hybrid DFT (HSE06) predicts that NiAg6 (I4/mmm, #139) (remark: doubtful: it includes the strain energy of another functional's geometry) has an enthalpy of formation of 0.13 eV atom⁻¹.

hybrid DFT (HSE06) gives VRu7 (Fm-3m) an enthalpy of formation of 0.00 eV atom⁻¹.

PET-OMat-S (machine-learned potential) predicts that PbHg5S6 (P3m1, #156) has an enthalpy of formation of -0.16 eV atom⁻¹.

DFT-PBEsol predicts that BaCa2Sn4 (Immm, #71) has an enthalpy of formation of -0.65 eV atom⁻¹.

DFT (LDA) gives ZnGa3 (Cmmm, #65) (remark: doubtful: it includes the strain energy of another functional's geometry) an enthalpy of formation of 0.07 eV atom⁻¹.

MACE-MPA-0 (machine-learned potential) gives KNaTlPO4 (I-4) an enthalpy of formation of -2.07 eV atom⁻¹.

hybrid DFT (HSE06) predicts that Pt5Al (P4/mmm, #123) (remark: doubtful: it includes the strain energy of another functional's geometry) has an enthalpy of formation of -0.48 eV atom⁻¹.

hybrid DFT (HSE06) predicts that La2InTe (Pmmm) (remark: doubtful: it includes the strain energy of another functional's geometry) has an enthalpy of formation of -1.15 eV atom⁻¹.

rev-vdW-DF2 gives ZnBi2Se4 (R3m, #160) an enthalpy of formation of -0.29 eV atom⁻¹.

DFT-PBEsol predicts that CaCo2O3 (Cmmm) has an enthalpy of formation of -1.47 eV atom⁻¹.

MACE-MPA-0 (machine-learned potential) gives CrGa (P4/nmm, #129) an enthalpy of formation of 0.03 eV atom⁻¹.

hybrid DFT (HSE06) predicts that RhCo2Cu2Al (Imm2) (remark: doubtful: it includes the strain energy of another functional's geometry) has an enthalpy of formation of -0.18 eV atom⁻¹.

DFT-PBEsol gives CdSnS (P21/m) an enthalpy of formation of -0.20 eV atom⁻¹.

PET-OMAD-S (machine-learned potential) gives Zr2N2Te (P63/mmc, #194) an enthalpy of formation of -1.58 eV atom⁻¹.

In the lab, Cu2ZnSnS4 (I-4) shows a formation enthalpy of -467.6 kJ/mol. PET-MAD-S 1.6 (machine-learned potential) gives Cu2ZnSnS4 (Ama2, #40) an enthalpy of formation of -0.51 eV atom⁻¹.

r2SCAN-L gives CdGeTeO6 (P312) an enthalpy of formation of -1.39 eV atom⁻¹.

DFT-PBEsol predicts that Hf2Zr3N5 (I4/mmm) has an enthalpy of formation of -1.97 eV atom⁻¹.

SevenNet-l3i5 (machine-learned potential) gives IrAg7 (Fm-3m, #225) an enthalpy of formation of 0.21 eV atom⁻¹.

DFT (r2SCAN) predicts that BaCeMn2O6 (P4/mmm, #123) (remark: doubtful: it includes the strain energy of another functional's geometry) has an enthalpy of formation of -2.84 eV atom⁻¹.

DFT-PBEsol predicts that K3NbO2SeS (Cmm2, #35) has an enthalpy of formation of -1.73 eV atom⁻¹.

DFT (r2SCAN) predicts that Zr2Pb (I4/mcm, #140) has an enthalpy of formation of -0.26 eV atom⁻¹.

DFT (r2SCAN) gives Y4SiGeS2 (Cmmm) an enthalpy of formation of -1.69 eV atom⁻¹.

DFT-PBEsol predicts that Zr2FeAs2 (P63/mmc, #194) has an enthalpy of formation of -0.93 eV atom⁻¹.

DFT (r2SCAN) predicts that Nb2Co3Ag2 (R3m) has an enthalpy of formation of 0.36 eV atom⁻¹.

DFT-PBEsol predicts that MnPtCo2 (P4/mmm, #123) has an enthalpy of formation of -0.07 eV atom⁻¹.

DFT-PBEsol predicts that CuMoF6 (R-3, #148) has an enthalpy of formation of -2.14 eV atom⁻¹.

AM05 gives KLuO2 (P63/mmc) an enthalpy of formation of -2.84 eV atom⁻¹.

DFT (r2SCAN) gives Sn6Pb2TeSe7 (I4/mmm, #139) an enthalpy of formation of -0.43 eV atom⁻¹.

DFT-PBEsol predicts that Fe2Co2Al7 (C2/m, #12) has an enthalpy of formation of -0.40 eV atom⁻¹.

DFT (r2SCAN) gives Sr2NdRuO6 (Fm-3m, #225) (remark: doubtful) an enthalpy of formation of -2.65 eV atom⁻¹.

PET-OMat-S (machine-learned potential) gives Zr3Nb2Se10 (C2/m, #12) (remark: doubtful: it includes the strain energy of another functional's geometry) an enthalpy of formation of -1.11 eV atom⁻¹.

OFR2 gives MoCo3Si4 (R3, #146) (remark: doubtful: it includes the strain energy of another functional's geometry) an enthalpy of formation of -0.38 eV atom⁻¹.